| compound | symmetry | functional | result | measured |
|---|---|---|---|---|
| InSi18As6 | P-31m | r2SCAN, quasi-harmonic to first order | mean linear thermal expansion at 300 K by r2SCAN 11.4 10⁻⁶/K; mean Grüneisen parameter at 300 K by r2SCAN 0.57; thermal pressure coefficient at 300 K by r2SCAN 0.87 MPa/K; thermal expansion along a at 300 K by r2SCAN 3.3 10⁻⁶/K; thermal expansion along b at 300 K by r2SCAN 3.3 10⁻⁶/K; thermal expansion along c at 300 K by r2SCAN 27.7 10⁻⁶/K | - |
| orthorhombic Y3ReO7 | C2221 | r2SCAN, quasi-harmonic to first order | mean linear thermal expansion at 300 K by r2SCAN 3.3 10⁻⁶/K; mean linear thermal expansion from 300 to 1000 K by r2SCAN 4.4 10⁻⁶/K; mean Grüneisen parameter at 300 K by r2SCAN 0.60; thermal pressure coefficient at 300 K by r2SCAN 1.48 MPa/K | - |
| orthorhombic manganese dioxide | Pbca | r2SCAN, quasi-harmonic to first order | mean linear thermal expansion at 300 K by r2SCAN 4.8 10⁻⁶/K; mean linear thermal expansion from 300 to 1000 K by r2SCAN 6.4 10⁻⁶/K; mean Grüneisen parameter at 300 K by r2SCAN 1.00; thermal pressure coefficient at 300 K by r2SCAN 3.01 MPa/K | MnO2 (P42/mnm): linear thermal expansion coefficient = 8.53 10⁻⁶/K (powder, 298 to 673 K, high-temperature in situ X-ray diffraction in air) |
| cubic Ba4Sc3TcO12 | Im-3m | r2SCAN, quasi-harmonic to first order | mean linear thermal expansion at 300 K by r2SCAN 9.7 10⁻⁶/K; mean linear thermal expansion from 300 to 1000 K by r2SCAN 10.8 10⁻⁶/K; mean Grüneisen parameter at 300 K by r2SCAN 1.62; thermal pressure coefficient at 300 K by r2SCAN 3.91 MPa/K | - |
| Ca2YTh3Sb6 | C2/m | r2SCAN, quasi-harmonic to first order | mean linear thermal expansion at 300 K by r2SCAN 10.1 10⁻⁶/K; mean linear thermal expansion from 300 to 1000 K by r2SCAN 10.4 10⁻⁶/K; mean Grüneisen parameter at 300 K by r2SCAN 1.42; thermal pressure coefficient at 300 K by r2SCAN 1.78 MPa/K; thermal expansion along a at 300 K by r2SCAN 9.1 10⁻⁶/K; thermal expansion along b at 300 K by r2SCAN 9.4 10⁻⁶/K | - |
| pyrochlore calcium pyrotantalate | - | r2SCAN, quasi-harmonic to first order | mean linear thermal expansion at 300 K by r2SCAN 7.0 10⁻⁶/K; mean linear thermal expansion from 300 to 1000 K by r2SCAN 8.2 10⁻⁶/K; mean Grüneisen parameter at 300 K by r2SCAN 1.35; thermal pressure coefficient at 300 K by r2SCAN 3.39 MPa/K | - |
| monoclinic CaGe2O5 | C2/c | r2SCAN, quasi-harmonic to first order | mean linear thermal expansion at 300 K by r2SCAN 8.4 10⁻⁶/K; mean linear thermal expansion from 300 to 1000 K by r2SCAN 9.9 10⁻⁶/K; mean Grüneisen parameter at 300 K by r2SCAN 0.98; thermal pressure coefficient at 300 K by r2SCAN 2.67 MPa/K | - |
| orthorhombic Cs3VTe4 | Pnma | r2SCAN+rVV10, quasi-harmonic to first order | mean linear thermal expansion at 300 K by r2SCAN 30.3 10⁻⁶/K; mean Grüneisen parameter at 300 K by r2SCAN 1.35; thermal pressure coefficient at 300 K by r2SCAN 1.23 MPa/K | - |